First-principles data

## thorium oxyfluoride (P63/mmc)
r²SCAN+rVV10 results
density: 9.22 g/cm³
energy above competing phases: -30 meV/atom
cohesive energy: 7.15 eV/atom
experiment: ThOF2 (phase not stated): density = 9.1 g/cm³

## Li2MnTeO6 (P-31c)
r²SCAN+U results
formation energy: -1.82 eV per atom

## CoFeO2(OH)2 (P-1)
r2SCAN results
bulk modulus: 183 GPa

## titanium difluoride (Amm2)
r²SCAN+U results
formation energy: -3.17 eV per atom

## Cs2Cu3S4 (Fmmm)
r2SCAN results
density: 4.11 g/cm³
energy above competing phases: 91 meV/atom
cohesive energy: 3.40 eV/atom
states at Fermi level: 0.13 per eV per atom

## Li-Y-Sc-Ir compound LiYScIr (P4/nmm)
r2SCAN results
net magnetic moment: 0.00 μB per atom

## Rb2KLuBr6 (rubidium potassium lutetium bromide) (P21/c), gap: HSE06
the Bethe-Salpeter equation (on r²SCAN's bands, from HSE06's gap) results
photon energy of the first bright exciton (counted from HSE06's gap): 4.28 eV

## UOBr (P4/nmm)
r²SCAN+rVV10 results
density: 9.22 g/cm³
cohesive energy: 6.16 eV/atom

## Cs2PdI4Br2 (I4/mmm)
HSE06 results
calculated least direct gap: 0.69 eV

## Na2SeI6 (R-3)
HSE06 results
calculated band gap: 2.33 eV

## Li-Zr-Ir-Sn compound LiZrIrSn (F-43m)
r2SCAN results
formation energy: -0.46 eV per atom

## Rb2MgPb (Cmcm)
r2SCAN results
net magnetic moment: 0.00 μB per atom

## CdZnV4O8 (cadmium zinc vanadium oxide) (I-4)
HSE06 results
net magnetic moment: 0.00 μB per atom

## praseodymium arsenide (P4/mmm)
r²SCAN+rVV10 results
volume: 24.7 Å³ per atom
experiment: PrAs (Fm-3m): volume = 26.96 Å³/atom (diffraction)

## K4Fe3F12 (potassium iron fluoride) (R-3m)
r²SCAN+U results
density: 3.44 g/cm³
energy above competing phases: -5 meV/atom

## calcium sulfate (P6422)
HSE06 results
calculated least direct gap: 7.60 eV

## Cs2FeAuF6 (cesium iron gold fluoride) (Fm-3m)
r²SCAN+U results
formation energy: -2.39 eV per atom

## K2Tl8Se5 (potassium thallium selenide) (C2)
r²SCAN+rVV10 results
volume: 31.1 Å³ per atom

## PbSnS2 (lead tin sulfide) (Cm)
HSE06 with spin-orbit coupling results
excess of the least direct gap over the band gap by HSE06 with spin-orbit coupling: 0.03 eV
narrowing of HSE06's band gap by spin-orbit coupling: 0.32 eV

## Zn-kapellasite (Cu3Zn(OH)6Cl2)
r²SCAN+rVV10 results
remark: the magnetic order is undecided
net magnetic moment: 0.17 μB per atom

## LiPSO6 (P1)
an optimally tuned hybrid (PBE-based) results
calculated excess of the least direct gap over the band gap, by the optimally tuned hybrid: 0.12 eV
tuned share of exact exchange at short range: 39.4 %
spread of the Wannier function that it's tuned on: 0.91 Å²

## chalcopyrite ZnSiAs2 (I-42d)
r²SCANh results
volume: 21.4 Å³ per atom

## Hf-Ti-Cu compound HfTiCu (Cmcm)
PBE results
net magnetic moment: 0.00 μB per atom

## Mg2Nb4O7 (magnesium niobium oxide) (P4/mmm)
PBE results
net magnetic moment: 0.00 μB per atom